| compound | symmetry | case | functional | remark | result | experimental value |
|---|---|---|---|---|---|---|
| monoclinic BiSb7Te3Se3 | Cm | - | PET-OMAD-S+D3(BJ) (machine-learned potential) | - | bulk elastic modulus 48 GPa | - |
| 2H-elemental silver(0001) | - | 9.6-Å-thick slab | DFT-PBEsol | - | electronic DOS in a window of about ±0.2 eV centered on the Fermi energy 0.310 states/eV per atom | - |
| orthorhombic Ta3As2P(010) | Imm2 | 15.2-Å-thick slab | DFT-PBEsol | - | mean NN distance 2.528 angstrom; film thickness measured between the outermost atomic centers 13.93 angstrom; minimum distance between any two atoms 2.414 angstrom | - |
| wurtzite cadmium(II) oxide | - | - | WC | - | calculated electronic band gap 0.00 eV | CdO (Fm-3m): optical gap 2.2 eV |
| tetragonal ordered Mg0.5Zn0.5O | P4/mmm | - | HSE06@PBE | - | calculated minimum direct energy gap 4.553 eV | Mg0.5Zn0.5O (alloy, P63mc): band gap 4.5 eV (film) |
| tetragonal Ni3Fe | I4/mmm | Pt_{Ni} defect (site 1 of 2), site fraction 1/24 | r²SCAN+rVV10 | doubtful: it includes the strain energy of another functional's geometry | ΔE_sub -0.28 eV | - |
| tetragonal YLuB4C4 | P4/m | v_{C} (q = 0) defect, pure-element reservoirs, 40-atom supercell | r²SCAN+rVV10 | doubtful: it includes the strain energy of another functional's geometry | E_form 3.58 eV | - |
| rhombohedral GeBi2Te4 | R3m | nanosheet, 1 monolayer | DFT (LDA) | doubtful | VBM depth below vacuum 4.79 eV | - |